First-principles data

## MnS (manganese sulfide) (I4̄m2), -0.75% isotropic strain within the (001) plane
DFT-PBEsol results
largest spin moment on one atom: 3.880 μB
lab value: unstrained MnS (α, Fm-3m): ordered moment 5 μB (for Mn, 4.2 K)

## NaMnH3 (Pm-3m)
DFT (r2SCAN) results
remark: not the ground state
largest spin moment on one atom: 4.073 μB

## LuNi₆Zn₆ (P6/mmm)
DFT-PBE results
largest spin moment on one atom: 0.000 μB

## cubic SRO (Pm3̄m)
DFT-PBE results
remark: doubtful
largest spin moment on one atom: 0.913 μB
lab value: SrRuO3 (Pnma): ordered moment 1.4 μB (for Ru, at a low temperature, by neutron diffraction, on a powder)

## InAlV₂O₈ (P3̄m1)
PBE+U results
largest spin moment on one atom: 0.000 μB

## Cs₂MnAs₂O₇ (Cc)
DFT (r2SCAN) results
largest spin moment on one atom: 4.530 μB

## Na4CuPdF8 (P-1), -0.8% biaxial strain in the (100) plane
DFT-PBEsol results
largest spin moment on one atom: 0.695 μB
energy relative to the unstrained cell: 0.326 meV/atom
mean in-plane stress, positive in tension: -0.489 GPa

## LaFeBi (Pnma)
DFT-PBE results
largest spin moment on one atom: 2.370 μB

## CrSe2 (P-3m1)
hybrid DFT (HSE06) results
largest spin moment on one atom: 2.932 μB

## CrSBr (chromium sulfide bromide) (Pmmn), AFM stacking of FM (110) layers
LDA+U results
largest spin moment on one atom: 2.848 μB
lab value: CrSBr (Pmmn): ordered moment 3.09 μB (for Cr, at 1.8 K, by neutron diffraction, on a powder)

## Cs₂VGe₃O₉ (P6₃/m)
PBE+U results
largest spin moment on one atom: 1.010 μB

## PdNi (Pmmn), spins alternating (010) planes
DFT (r2SCAN) results
largest spin moment on one atom: 0.892 μB

## Mn₂OSe (P4̄m2)
rVV10+U results
largest spin moment on one atom: 4.310 μB

## MnZnSSe (Cm)
DFT (LDA) results
largest spin moment on one atom: 4.543 μB

## Cs₆NiO₄ (P6₃mc)
PBE+U results
largest spin moment on one atom: 1.780 μB

## K2NiF4-type Sr₂MnO₄
DFT (r2SCAN) results
remark: not the ground state
largest spin moment on one atom: 2.430 μB
lab value: ordered moment 2.42 μB (K2NiF4 type, for Mn, along c, neutron diffraction)

## La₃Ga₅VO₁₄ (P321)
PBE+U results
largest spin moment on one atom: 1.020 μB

## Na2Cr2MnO7 (P-421m)
DFT (r2SCAN) results
largest spin moment on one atom: 4.320 μB

## FeGa₂Se₄ (I4̄2m)
DFT (r2SCAN) results
largest spin moment on one atom: 3.263 μB

## VFe5O8 (C2/m)
PBE+U results
largest spin moment on one atom: 4.270 μB

## Rb₂MnSe₂ (Ibam)
DFT-PBE results
largest spin moment on one atom: 4.238 μB

## NaFeSe₂O₈ (C2/m)
DFT (r2SCAN) results
largest spin moment on one atom: 4.170 μB

## GdBi₂O₄I (P4/mmm), at a pressure of 2 GPa
DFT-PBEsol results
largest spin moment on one atom: 6.775 μB

## PtNiAu₂ (P2/m)
DFT-PBEsol results
largest spin moment on one atom: 0.181 μB

## CaVMn₂O₇ (Pmmn)
PBE+U results
largest spin moment on one atom: 2.900 μB

## Cs₃CuF₅ (P4/mbm), uniaxially strained by +1.5% along [110]
DFT-PBE results
largest spin moment on one atom: 0.665 μB
energy relative to the unstrained cell: 0.222 meV/atom
uniaxial stress, positive in tension: 0.358 GPa

## Ni (nickel), AFM stacking of FM (001) layers
WC results
largest spin moment on one atom: 0.031 μB
lab value: Ni (Fm-3m): ordered moment 0.62 μB (for Ni, neutron scattering)

## GdOBr (gadolinium oxybromide) (P4/nmm), -2% isotropic strain within the (001) plane
hybrid DFT (HSE06) results
largest spin moment on one atom: 6.847 μB

## SrSb2V2O9 (Aea2)
PBE+U results
largest spin moment on one atom: 0.000 μB

## Mn₅In₃B (P6₃/mcm)
DFT-PBE results
largest spin moment on one atom: 3.160 μB

## NiClI (R3m), at 4 GPa
B3LYP results
largest spin moment on one atom: 1.445 μB

## MnBr₂ (manganese(II) bromide) (C2/m), +0.8% isotropic strain within the (001) plane
rVV10 results
largest spin moment on one atom: 4.390 μB
energy relative to the unstrained cell: 0.708 meV/atom
mean in-plane stress, positive in tension: 0.519 GPa
lab value: unstrained MnBr2 (trigonal, P-3m1): ordered moment 5 μB (for Mn, 1.35 K)